At the GGA-PBEsol level, ordered W0.5Mo0.5N (space group P-3m1) (+2% (11-20) biaxial strain) shows a theoretical VBM–CBM gap of 0.00 eV.

According to PBE0@PBE, ordered In0.75Al0.25N (space group Pm) has a theoretical VBM–CBM gap of 1.98 eV.

According to r²SCAN, ordered GaP0.5As0.5 (space group Pm) has an average volume per atom of 21.5 Å^3/atom.

At the r²SCAN level, intermetallic RuAl2 (space group Fddd) (uniaxial [100] strain of +1%) shows a lowest ω_opt(Γ) (< 0 if imaginary) of 128.5 cm-1.

According to GGA-PBE, Y2InGaO6 (space group P-6m2) (on the lattice of Bi2InGaO6) has a mean NN distance of 2.143 angstrom and a mean bond length between the Y site and its 6 nearest neighbours of 2.376 angstrom.

At the GGA-PBE level, hcp Ru (space group P63/mmc) (-1.6% biaxial strain in the (10-10) plane) shows a lowest ω_opt(Γ) (< 0 if imaginary) of 202.8 cm-1.

According to PBE0, t-hafnium oxide has a theoretical Eg (direct) of 7.178 eV. Experimentally, HfO2 (monoclinic, P21/c) has a smallest direct gap of 5.61 eV (powder, 300 K, diffuse reflectance).

At the LDA+U level, Na2MgMn3O8 (space group R-3m) shows a magnetic moment per atom of 0.64 Bohr magnetons per atom.